Simulation summary

Q: What does N12 give for CaLiBN2 (space group I-4m2)?
A: The mean electron mass is 0.58 electron masses.

Task: estimate the r2SCAN result for ZrTa2NbSi2 (space group Cm) (remark: doubtful).
Answer: Drude plasma energy (mean over directions) 3.962 eV

Q: What does PBEsol give for CaGe2O5 (space group P-1) (+2% biaxial strain in the (100) plane, other dimensions held) (remark: without LO-TO splitting)?
A: The top optical phonon is 797 cm⁻¹.

Q: What does PBEsol give for Mg4STe3 (space group Cm) (+2% equibiaxial strain in (001)) (remark: without LO-TO splitting)?
A: The top optical phonon is 316 cm⁻¹.

Task: estimate the SG4 result for the magnesium gallium oxide MgGa2O4 (space group Cmcm).
Answer: mean electron mass 0.25 electron masses

Q: What does r2SCAN give for the strontium calcium arsenide Sr3Ca5As4 (space group C2) (+2.25% shear deformation between [010] and [001])?
A: The lowest optical phonon at the zone centre (negative if imaginary) is 36.61 cm⁻¹.

Task: estimate the r2SCAN result for the zinc mercury selenide ZnHg3Se4 (space group R3m).
Answer: density 7.349 g/cm³, mean distance to the nearest neighbour 2.588 Å, lattice constant a 4.270 Å, lattice constant c 42.21 Å and mean distance from the Se site to its 4 nearest neighbours 2.625 Å

Q: What does LDA give for Mn2N (space group P63/mmc) (at 4 GPa)?
A: The calculated band gap is 0.00 eV.

Task: estimate the PET-MAD-S 1.6 (machine-learned potential) result for In5NP4 (space group Imm2) (remark: without LO-TO splitting).
Answer: top optical phonon 501 cm⁻¹

Q: What does r2SCAN give for the magnesium cadmium zinc telluride MgCd2ZnTe4 (space group R3m)?
A: The lattice constant a is 4.536 Å, the lattice constant c is 44.71 Å, the density is 5.158 g/cm³ and the mean distance to the nearest neighbour is 2.759 Å.

Task: estimate the r2SCAN result for the barium calcium antimonide BaCaSb (space group P4/nmm).
Answer: bulk modulus 30 GPa

Task: estimate the optB88-vdW result for OsSi4As4 (space group P1) (remark: doubtful: it includes the strain energy of another functional's geometry).
Answer: energy of formation -0.11 eV per atom

Q: What does DD-PBE0 give for half-Heusler IrTaGe (+0.8% equibiaxial strain in (110))?
A: The calculated band gap is 1.19 eV.
When unstrained IrTaGe (cubic half-Heusler (LiAlSi-type), F-43m) is measured, the band gap is 1.64 eV (ceramic, 300 K, UV-vis diffuse reflectance).

Task: estimate the PBEsol result for In2Ge2O7 (space group Fd-3m).
Answer: highest zone-centre vibration of the computed cell 784.6 cm⁻¹

Q: What does rev-vdW-DF2 give for the magnesium niobium antimonide MgNbSb (space group P4/nmm)?
A: The volume is 21.4 Å³ per atom.

Q: What does SevenNet-0 (machine-learned potential) give for the indium scandium zinc oxide InScZnO4 (space group R3m)?
A: The bulk modulus is 146 GPa.

Q: What does PBEsol+D4+SOC give for the sodium thorium antimonide Na2ThSb2 (space group P-3m1)?
A: The mean electron mass is 0.52 electron masses.

Task: estimate the PET-OMat-S (machine-learned potential) result for IrSn2 (space group P42/mnm).
Answer: energy of formation -0.21 eV per atom

Task: estimate the r2SCAN result for orthorhombic V2O5 (space group Pmmn) (-1.5% equibiaxial strain in (100)) (remark: without LO-TO splitting).
Answer: top optical phonon 1053 cm⁻¹
Experimentally, unstrained V2O5 (Pmmn) has a highest zone-centre phonon of 992 cm⁻¹ (Raman spectroscopy).

Task: estimate the PET-OMat-S (machine-learned potential) result for the mercury zinc cadmium selenide HgZnCdSe3 (space group Cc) (-2% [010] uniaxial strain) (remark: without LO-TO splitting).
Answer: top optical phonon 198 cm⁻¹

Task: estimate the r2SCAN+SOC result for the Ba-Cu-Ga compound Ba2Cu3Ga (space group Pmm2).
Answer: volume 25.4 Å³ per atom

Q: What does LDA (VWN) give for D022 Pd3V (-2% equibiaxial strain in (001))?
A: The calculated band gap is 0.00 eV.

Q: What does bond-order (force field) give for the cadmium zinc telluride CdZn2Te3 (space group Cc) (+1.5% equibiaxial strain in (001))?
A: The energy relative to the unstrained cell is 3.694 meV/atom and the mean in-plane stress, positive in tension is 1.301 GPa.

Q: What does PET-OMat-S (machine-learned potential) give for the manganese rhenium iron boride MnRe2FeB4 (space group Pm)?
A: The bulk modulus is 277 GPa.

Q: What does PBEsol give for the Mg-Y-Sn compound MgYSn2 (space group P4/mmm) (+2.25% shear deformation between [001] and [110])?
A: The lowest optical phonon at the zone centre (negative if imaginary) is 85.49 cm⁻¹.

Q: What does DD-RSH-CAM give for Rb2CdGeS4 (space group I-4) (on the lattice of K2CdGeS4)?
A: The calculated smallest direct gap is 4.353 eV.

Q: What does PBEsol give for the Mo-Ru-Al compound Mo4Ru3Al (space group P4/mmm) (remark: without LO-TO splitting)?
A: The top optical phonon is 344 cm⁻¹.

Q: What does PBEsol+SOC give for anti-ThCr2Si2-type BiGd2O2 (uniaxial [001] strain of +1%, laterally clamped)?
A: The net moment is 2.77 μB per atom.

Task: estimate the PET-MAD-S 1.6+D3(BJ) (machine-learned potential) result for In2GaAl2Sb5 (space group Imm2).
Answer: shear modulus (Hill average) 23.51 GPa, Young's modulus (Hill average) 60.69 GPa, Poisson's ratio (Hill average) 0.291, Vickers hardness (empirical estimate) 3.550 GPa, longitudinal speed of sound in a polycrystal 3.930 km/s and transverse speed of sound in a polycrystal 2.135 km/s

Q: What does rVV10 give for MoTiSeTe3 (space group P3m1)?
A: The energy of formation is -0.41 eV per atom.

Q: What does HSE06 give for Ag2Zn3Al (space group R-3m)?
A: The volume is 16.0 Å³ per atom.

Q: What does TPSS give for CsBaBr3 (space group I4/mcm)?
A: The volume is 47.9 Å³ per atom.